{"compound": "TiMoGe2Si2", "space_group": "#22", "method": "r²SCAN+SOC", "formation energy [eV per atom]": -0.30}
{"compound": "D022 VPt3", "system": "moments aligned ferromagnetically", "lab value": "VPt3 (I4/mmm): formation enthalpy = -110 kJ/mol (direct synthesis calorimetry at 1473 K)", "method": "GGA-PBEsol", "formation energy [eV per atom]": -0.47}
{"compound": "ordered Cd0.5Zn0.5S", "space_group": "#33", "method": "GGA-PBEsol", "formation energy [eV per atom]": -0.71}
{"compound": "Pb2CdS3", "space_group": "Immm", "method": "LDA", "formation energy [eV per atom]": -0.60}
{"compound": "Zn2Hg2STe3", "space_group": "R3m", "method": "mBEEF", "remark": "doubtful: it includes the strain energy of another functional's geometry", "formation energy [eV per atom]": -0.37}
{"compound": "VFe3", "space_group": "#139", "method": "r²SCAN+rVV10", "remark": "doubtful", "formation energy [eV per atom]": -0.02}
{"compound": "WMo2Ni", "space_group": "#123", "method": "GGA-PBEsol", "formation energy [eV per atom]": 0.12}
{"compound": "KLaHf2O6", "space_group": "Amm2", "method": "r²SCAN", "formation energy [eV per atom]": -3.65}
{"compound": "PbSn5S6", "space_group": "C2/m", "method": "optB88-vdW", "remark": "doubtful: it includes the strain energy of another functional's geometry", "formation energy [eV per atom]": -0.62}
{"compound": "Ag2BiSbS2Cl4", "space_group": "#38", "method": "PBEsol+D3(BJ)", "formation energy [eV per atom]": -0.67}
{"compound": "BiSF", "space_group": "Pnma", "method": "r²SCAN+D3(BJ)", "formation energy [eV per atom]": -1.46}
{"compound": "Hg2CaGe", "space_group": "#225", "method": "PET-OMAD-S (machine-learned potential)", "formation energy [eV per atom]": -0.32}
{"compound": "V2Ir3Ag", "space_group": "#123", "method": "r²SCAN", "formation energy [eV per atom]": -0.30}
{"compound": "HfPt2Se3Te3", "space_group": "Cm", "method": "r²SCAN+rVV10", "remark": "doubtful: it includes the strain energy of another functional's geometry", "formation energy [eV per atom]": -0.62}
{"compound": "Sn3Pb5O8", "space_group": "Cm", "method": "r²SCAN", "formation energy [eV per atom]": -1.32}
{"compound": "ZrMo2Se8", "space_group": "P-3m1", "method": "LDA", "formation energy [eV per atom]": -0.20}
{"compound": "Y2Al3BN6", "space_group": "#146", "method": "GGA-PBEsol", "formation energy [eV per atom]": -1.31}
{"compound": "TaPbC2", "space_group": "P3m1", "method": "r²SCAN", "remark": "doubtful: it includes the strain energy of another functional's geometry", "formation energy [eV per atom]": 0.78}
{"compound": "Hg4STe3", "space_group": "P3m1", "method": "r²SCAN", "formation energy [eV per atom]": -0.16}
{"compound": "Mg2Ga2Te2Se3", "space_group": "#164", "method": "r²SCAN+rVV10", "formation energy [eV per atom]": -0.79}
{"compound": "C16H24I4CuN2", "space_group": "#5", "method": "LDA", "remark": "doubtful: it includes the strain energy of another functional's geometry", "formation energy [eV per atom]": -0.28}
{"compound": "LaCoGeN", "space_group": "#129", "method": "GGA-PBEsol", "formation energy [eV per atom]": -0.90}
{"compound": "MgZn3Hg2S6", "space_group": "#1", "method": "optB86b-vdW", "remark": "doubtful: it includes the strain energy of another functional's geometry", "formation energy [eV per atom]": -0.77}
{"compound": "MgGeIn2Ga2O8", "space_group": "#8", "method": "GAM", "remark": "doubtful: it includes the strain energy of another functional's geometry", "formation energy [eV per atom]": -1.44}
{"compound": "MnFe2Cd", "space_group": "#123", "method": "GGA-PBEsol", "formation energy [eV per atom]": 0.39}
{"compound": "Pb3C", "space_group": "#67", "method": "rev-vdW-DF2", "formation energy [eV per atom]": 0.91}
{"compound": "Au2PSe", "space_group": "R-3m", "method": "rVV10", "remark": "doubtful: it includes the strain energy of another functional's geometry", "formation energy [eV per atom]": 0.19}
{"compound": "HfSbTe4", "space_group": "C2/m", "method": "HSE06+D3(BJ)", "remark": "doubtful: it includes the strain energy of another functional's geometry", "formation energy [eV per atom]": -0.46}
{"compound": "ordered InAs0.25Sb0.75", "space_group": "#7", "method": "GGA-PBEsol", "formation energy [eV per atom]": -0.09}
{"compound": "In4Ga2P3As3", "space_group": "#115", "method": "SG4", "formation energy [eV per atom]": -0.18}
{"compound": "V2Ga3Si", "space_group": "#43", "method": "GGA-PBEsol", "formation energy [eV per atom]": -0.13}
{"compound": "C7H4Cl2O", "space_group": "P21", "method": "r²SCAN+D3(BJ)", "formation energy [eV per atom]": -0.20}